cubic PdNi2Sn (Fm-3m) | GGA-PBEsol | lattice constant a 6.009 Å | density 10.48 g/cm³ | mean distance to the nearest neighbour 2.602 Å
vacancy-ordered double perovskite Rb2SnCl6 (Fm-3m) | GGA-PBEsol | lattice constant a 10.09 Å | density 3.249 g/cm³ | mean distance to the nearest neighbour 2.694 Å; vs measured: a = 10.12 Å (K2PtCl6 type (J11))
HfTi4N5 (I4/m) | GGA-PBE | lattice constant a 6.825 Å | lattice constant c 4.329 Å | density 7.247 g/cm³ | mean distance to the nearest neighbour 2.113 Å | shortest distance from N to its first shell of neighbours 2.100 Å | longest distance from N to its first shell of neighbours 2.189 Å
tetragonal lead titanate, (110) plane strained biaxially by -2% | GGA-PBEsol | lattice constant a 3.846 Å | density 8.158 g/cm³ | mean distance to the nearest neighbour 1.993 Å | longest distance from Ti to its first shell of neighbours 1.953 Å | strain normal to the (110) plane 1.150 %; vs measured: unstrained PbTiO3 (P4mm): density 7.9 g/cm³ (single crystal); unstrained PbTiO3 (tetragonal perovskite, P4mm): a = 3.897 Å (ceramic, X-ray diffraction)
tetragonal ZrCd2 (I4/mmm), (001) plane strained biaxially by -1.5% | GGA-PBEsol | lattice constant a 3.071 Å | lattice constant c 12.87 Å | density 8.645 g/cm³ | mean distance to the nearest neighbour 3.035 Å | shortest distance from Zr to its first shell of neighbours 3.070 Å | longest distance from Zr to its first shell of neighbours 3.071 Å
ZnTiO3 (Pna21), -1.5% biaxial strain in the (001) plane | GGA-PBE (remark: doubtful) | lattice constant a 5.266 Å | shortest distance from Zn to its first shell of neighbours 2.005 Å | longest distance from Zn to its first shell of neighbours 2.158 Å
tetragonal K2TaVO6 (P4/mmm), pressure: 10 GPa | GGA-PBE | lattice constant a 3.892 Å | lattice constant c 7.711 Å | density 5.774 g/cm³ | mean distance to the nearest neighbour 2.067 Å | mean distance from the V site to its 6 nearest neighbours 1.917 Å
Nb2CSn MAX phase | r²SCAN | lattice constant a 3.266 Å | lattice constant c 13.78 Å | density 8.259 g/cm³ | mean distance to the nearest neighbour 2.396 Å; vs measured: a = 3.241, c = 13.802 Å, density 8.4 g/cm³
monoclinic Nd2NiPtO6 (P2_1/c) | PBE+U | lattice constant a 5.472 Å | lattice constant b 5.800 Å | lattice constant c 9.563 Å | β of the conventional cell 124.9 °
rhombohedral ordered Hf0.75Zr0.25C (R-3m), ε_[0001] = -1.5%, uniaxial | GGA-PBE | lattice constant a 3.311 Å | lattice constant c 31.85 Å | density 11.12 g/cm³ | mean distance to the nearest neighbour 2.324 Å | shortest distance from C to its first shell of neighbours 2.320 Å | longest distance from C to its first shell of neighbours 2.342 Å
orthorhombic ordered W0.5Mo0.5 (Cmmm) | GGA-PBEsol | lattice constant a 3.142 Å | lattice constant b 4.442 Å | lattice constant c 4.454 Å | density 14.95 g/cm³ | mean distance to the nearest neighbour 2.720 Å | shortest distance from W to its first shell of neighbours 2.720 Å
tetragonal ordered Hf0.75Ti0.25O2 (P-4m2), pressure: 12 GPa | GGA-PBE | lattice constant a 3.496 Å | lattice constant c 10.13 Å | density 9.540 g/cm³ | mean distance to the nearest neighbour 2.018 Å